Calculated properties

We ran HISS on TaNb2 (Cmcm) and found that its V/N is 18 Å³/atom.

When Ba₂Al₃GaTe₈ (#111) is calculated with PBEsol, the V/N is 34 Å³/atom.

We ran vdW-DF3-opt1 on Ba2AlNbO6 (Fm-3m) and found that its V/N is 13 Å³/atom.

We ran HSE06 on Ca₃YLu₂Rh₆ (#65) and found that its V/N is 20 Å³/atom.

We ran r2SCAN+D3(BJ) on AlInGa2S4Se2 (P1) and found that its V/N is 23 Å³/atom.

We ran PET-MAD-S 1.6 (machine-learned potential) on CaCN2 (R-3m) and found that its V/N is 15 Å³/atom. Experimentally, it has a volume of 14.54 Å³/atom (diffraction).

When ordered Ba₀.₅Sr₀.₅ (#164) is calculated with PET-OMat-S (machine-learned potential), the V/N is 59 Å³/atom.

We ran HSE06 on Hf2ZrN (Immm) and found that its V/N is 18 Å³/atom.

We ran BLYP on TiCoPtGa (I-4m2) and found that its V/N is 15 Å³/atom.

We ran LDA on GaTaO₄ (#65) and found that its V/N is 11 Å³/atom.

We ran PET-OMat-S (machine-learned potential) on RbK₃Na₂As₂ (#156) (uniaxial strain ∥ [112̄0]: -3%) and found that its V/N is 34 Å³/atom.

When Pd₂HgCu₃ (#123) is calculated with optB86b-vdW, the V/N is 14 Å³/atom.

When Sc₄ZrTiIn₆ (#139) is calculated with PBEsol, the V/N is 21 Å³/atom.

When Si₅C₃ (#160) (uniaxial strain ∥ [0001]: -1%) is calculated with r2SCAN, the V/N is 12 Å³/atom.

When CaPbHf₂O₆ (#44) (biaxially strained by +3% in the (100) plane) is calculated with r2SCAN, the V/N is 14 Å³/atom.

We ran HSE06 on Sr₈Co₃Ru (#221) (remark: doubtful) and found that its V/N is 38 Å³/atom.

When CsHg2 (Imma) is calculated with HSE06 (remark: doubtful: it relaxed to a cell whose proportions differ from the given one's by over 8%), the V/N is 41 Å³/atom.

We ran HSE03 on Zr₃ZnIn₂ (#123) and found that its V/N is 21 Å³/atom.

We ran r2SCAN on Cd₃Hg₃Se₂S₄ (#8) and found that its V/N is 27 Å³/atom.

When Zr₂FeRh (#65) is calculated with MACE-MPA-0 (machine-learned potential), the V/N is 17 Å³/atom.

We ran r2SCAN on Ta2Pt2In (I4/mmm) and found that its V/N is 18 Å³/atom.

When PtAl₇ (#225) is calculated with vdW-DF3-opt1, the V/N is 15 Å³/atom.

We ran LDA on Ti₂NiPtGe₂ (#115) and found that its V/N is 16 Å³/atom.

We ran PBEsol on Ba₃Sb₂ (#164) and found that its V/N is 43 Å³/atom.

When SrSn (#63) is calculated with SG4, the V/N is 34 Å³/atom. Measurements on SrSn (Cmcm) find a volume of 33.92 Å³/atom (diffraction).

We ran r2SCAN+rVV10 on Ge2SSe2Te (P3m1) and found that its V/N is 23 Å³/atom.

We ran LDA on L12 NbRu3 (Pm-3m) and found that its V/N is 14 Å³/atom.

We ran MACE-MPA-0 (machine-learned potential) on SrNiGe (P4/nmm) and found that its V/N is 23 Å³/atom. Experiment gives SrNiGe (Pnma) a volume of 22.71 Å³/atom (293 K, diffraction).

When Ag2HgGeSe3Te (Cm) is calculated with HISS, the V/N is 28 Å³/atom.

We ran PBEsol on Ge₃Te (#123) and found that its V/N is 22 Å³/atom.

When Sb₃GaSe₂S₂Te₂ (#8) is calculated with rVV10, the V/N is 29 Å³/atom.

We ran PBEsol on ordered NaBr₀.₅Cl₀.₅ (#129) (2/2 SL) and found that its V/N is 24 Å³/atom.